We ran hybrid DFT (HSE06) on HfMo2Nb (P4/mmm) (remark: without LO-TO splitting) and found that its highest zone-center phonon is 250 cm⁻¹.
In experiments on unstrained InSe (gamma (layered), R3m), the highest zone-centre phonon is 227 cm⁻¹ (Raman). We ran rVV10 on InSe (C2/m) (-1.5% equibiaxial strain in (100)) (remark: doubtful: it relaxed to a cell whose proportions differ from the given one's by over 8%; without LO-TO splitting) and found that its highest zone-center phonon is 201 cm⁻¹.
We ran r2SCAN+rVV10 on Br2PtS (P21/m) (-1% equibiaxial strain in (100)) (remark: without LO-TO splitting) and found that its highest zone-center phonon is 399 cm⁻¹.
When Au2CuSn (R3m) (-1.5% biaxial strain in the (10-10) plane) is calculated with SevenNet-0 (machine-learned potential) (remark: without LO-TO splitting), the highest zone-center phonon is 172 cm⁻¹.
When BrIO2Y2 (P4mm) is calculated with r2SCAN+D3(BJ) (remark: without LO-TO splitting), the highest zone-center phonon is 531 cm⁻¹.
When As3Ga5PSb (R3m) (ε_[11-20] = +2.25%, uniaxial) is calculated with N12 (remark: without LO-TO splitting), the highest zone-center phonon is 353 cm⁻¹.
We ran DFT (PBEsol) on GeHfMo (Pnma) (remark: without LO-TO splitting) and found that its highest zone-center phonon is 311 cm⁻¹.
We ran HISS on Ba2CdIn2O6 (C2/m) (remark: without LO-TO splitting) and found that its highest zone-center phonon is 711 cm⁻¹.
We ran PET-OMAD-S (machine-learned potential) on In3N8Sc5 (Immm) (remark: without LO-TO splitting) and found that its highest zone-center phonon is 600 cm⁻¹.
When AlCaInSe4 (I-4) is calculated with DFT (PBEsol) (remark: without LO-TO splitting), the highest zone-center phonon is 380 cm⁻¹.
When Ni4SnY (Cmmm) is calculated with DFT (r2SCAN) (remark: without LO-TO splitting), the highest zone-center phonon is 310 cm⁻¹.
Experiment gives unstrained CuInSe2 (I-42d) a highest zone-centre phonon of 212 cm⁻¹ (unpolarised far-infrared reflectivity). When α-CuInSe2 (+2.4% equibiaxial strain in (110)) is calculated with DFT (PBEsol) (remark: without LO-TO splitting), the highest zone-center phonon is 202 cm⁻¹.